Calculated properties

HSE predicts that rock salt CsCl has a calculated band gap of 6.21 eV. When CsCl (CsCl type, Pm-3m) is measured, the band gap is 8.3 eV (mostly low-temperature values). r²SCAN predicts that BiCa8Sb3O2 (Amm2, orthorhombic) has a calculated band gap of 1.26 eV. WC predicts that a (010) slab of thenardite (Na2SO4) (9.5 Å film) has a calculated band gap of 5.02 eV. GGA-PBEsol predicts that the (10-10) surface of Mg2CdO3 (P-3m1) (8.1 Å film) has a calculated band gap of 0.00 eV. vdW-DF-cx predicts that hexagonal TaSi2 has a calculated band gap of 0.00 eV. Experiment gives TaSi2 (P6422) a band gap of 0 eV (a metal, no gap). r²SCAN gives a (100) slab of RhLaSi3 (I4mm, tetragonal) (10.6 Å film) a calculated band gap of 0.00 eV. In the lab, bulk RhLaSi3 (I4mm) shows a band gap of 0 eV (a metal, no gap). r2SCAN+rVV10 gives a (100) slab of PtIrSi2 (Pmn2_1, orthorhombic) (3.5 Å film) a calculated band gap of 0.00 eV. GGA-PBEsol gives Rb3KH4 (Pm-3m, cubic) a calculated band gap of 2.39 eV.